- wurtzite beryllium oxide, (112̄0)-plane biaxial strain: +1.5%: DFT-LDA average volume per atom 6.9 A^3/atom; vs measured: unstrained BeO (P63mc): volume = 6.90 Å³/atom (diffraction)
- Tl3Ga3SeS2Te3 (P1): MACE-MPA-0+D3(BJ) (machine-learned potential) average volume per atom 27.6 A^3/atom
- AlTe (P63/mmc): HSE06+D3(BJ) calculated energy band gap 0.00 eV
- Ga2 N2 Ti5 Zr1 (Amm2): PBEsol+DMFT maximum dynamically screened moment of a d shell in the paramagnetic state 0.136 μB, highest instantaneous on-site magnetic moment of the d electrons 1.582 μB, m*/m_band 1.179